Simulation summary

* NbWMoS6 (space group Cm), on the lattice of NbWMoSe6: optPBE-vdW theoretical band gap 0.0 eV
* TiRuRhAl (space group F-43m), +1.2% biaxial strain in the (110) plane: GGA-PBEsol theoretical band gap 0.0 eV
* magnesium metagermanate (space group P21/m), at 4 GPa: DD-RSH-CAM theoretical band gap 7.4 eV; vs measured: MgGeO3 (Pbca) at ambient pressure: optical gap 5.68 eV (polycrystal, 295 K, diffuse reflectance)
* In2Al10AsP7Sb4 (space group Cm), on the lattice of Ga2Al10AsP7Sb4: SCAN0 theoretical band gap 1.5 eV
* ZrFeRhGa (space group F-43m): HSE (remark: doubtful) theoretical band gap 0.9 eV
* Nb3Sb2 (space group R-3m), at 2 GPa: LDA+SOC theoretical band gap 0.0 eV
* Fe6InSb (space group P4/mmm), +1.2% biaxial strain in the (001) plane: HSE12 theoretical band gap 0.0 eV
* Ba2In2O5 (space group Ima2), -1% biaxial strain in the (001) plane: HSE theoretical band gap 2.3 eV; vs measured: Ba2In2O5 (Ima2): optical gap 2.94 eV (at an unstated temperature, by diffuse reflectance spectroscopy, on a polycrystal)
* GeSnC (space group Imma): HSE theoretical band gap 0.0 eV
* Li5IrO4 (space group C2/m): HSE12s theoretical band gap 1.9 eV
* InPS (space group C2/m): rMGGAC theoretical band gap 1.3 eV
* Cs2AgIrCl6 (space group Fm-3m): AM05 theoretical band gap 0.4 eV
* Mo7Co6 (space group R-3m), +4.5% uniaxial strain along [1-100], other dimensions held: HSE theoretical band gap 0.0 eV
* Pb2FeMoO6 (space group P4/mmm): TPSS theoretical band gap 0.0 eV
* CsRb3Cd4O2Se4 (space group P1): r²SCAN theoretical band gap 1.9 eV
* In4Al3P4As3 (space group R3m), at 1 GPa: r²SCAN theoretical band gap 1.3 eV
* carbon (space group C2/m): HSE theoretical band gap 4.9 eV; vs measured: C (phase not stated): band gap 5.5 eV (293 K, insulating carbon)
* CrSn2O6 (space group P42/mnm), -0.8% uniaxial strain along [110]: HSE theoretical band gap 2.2 eV
* SbP3Se6 (space group P21/m): N12-SX theoretical band gap 0.6 eV
* CsMg3ZnPAs2 (space group Pmm2), -1.5% biaxial strain in the (010) plane: SCAN0 theoretical band gap 2.5 eV
* YRhZn4 (space group F-43m): WC theoretical band gap 0.4 eV
* HfNi2Si2 (space group I4/mmm), -1% uniaxial strain along [110]: HSE theoretical band gap 0.0 eV
* GeBi2Te4 (space group R-3m), -2.4% uniaxial strain along [11-20]: TASK theoretical band gap 1.0 eV; vs measured: unstrained GeBi2Te4 (trigonal, R-3m): band gap 0.19 eV
* R-Nb2O5 (space group C2/m), -2% biaxial strain in the (010) plane: LAK theoretical band gap 2.8 eV; vs measured: Nb2O5 (phase not stated): band gap 3.4 eV (n-type)
* In3GaAs2Sb2 (space group P3m1): MGGAC theoretical band gap 0.0 eV
* IrPt2Cu3 (space group Pmmm): HSE theoretical band gap 0.0 eV
* ordered HgSnSe0.5Te1.5 (space group C2/m): SCAN theoretical band gap 0.0 eV
* NiMgAs (space group F-43m): PBEsol+DMFT theoretical band gap 0.0 eV
* ordered Hf0.6Ti0.4Se1.8Te0.2 (space group P3m1), -4.5% uniaxial strain along [11-20]: r2SCAN+rVV10 theoretical band gap 0.0 eV
* CaMgTeSO8 (space group P3m1): DD-r2SCANH theoretical band gap 6.8 eV
* orthorhombic antiperovskite Ba3GeO, +2.4% shear strain between [001] and [100]: HSE theoretical band gap 0.7 eV; vs measured: unstrained Ba3GeO (orthorhombic inverse perovskite, Pnma): band gap 0.58 eV (ceramic, 300 K, diffuse reflectance)
* Co2Fe2Ni3 (space group Cm): HISS theoretical band gap 0.0 eV